LiSbSiO4 (space group P2_1) was studied in r2SCAN+U, where its volume per atom equals 14 A^3/atom.
Within r2SCAN+rVV10, IrTeBr (space group P6_3mc) is found to have a volume per atom of 25 A^3/atom.
Co4I3Br9 (space group R-3) was studied in r2SCAN+rVV10, where its volume per atom equals 26 A^3/atom.
Within r2SCAN+D4, C2H4O2Se (space group P-1) is found to have a volume per atom of 11 A^3/atom.
Ti2Ag3F14 (space group P1) was studied in r2SCAN+U, where its volume per atom equals 19 A^3/atom.
V3SnN3 (space group R-3c) was studied in DFT-r2SCAN, where its volume per atom equals 11 A^3/atom.
Within DFT-PBE, Cu2GdSi2 (space group I4/mmm) is found to have a volume per atom of 16 A^3/atom. Experimentally, it has a volume of 15.37 Å³/atom (diffraction).
Within DFT-r2SCAN, AlGaCdTe4 (space group I-4) is found to have a volume per atom of 33 A^3/atom.
Within r2SCAN+rVV10, VBeCsO4 (space group P-3m1) is found to have a volume per atom of 15 A^3/atom.
Within r2SCAN+rVV10, Nb2Ba3O8 (space group R-3) is found to have a volume per atom of 17 A^3/atom. When Nb2Ba3O8 (R-3m) is measured, the volume is 17.29 Å³/atom (diffraction).
Within r2SCAN+rVV10, Zr3Ni5Te6 (space group Cm) is found to have a volume per atom of 23 A^3/atom.
LiAgFeF6 (space group C2/c) was studied in DFT-r2SCAN, where its volume per atom equals 12 A^3/atom.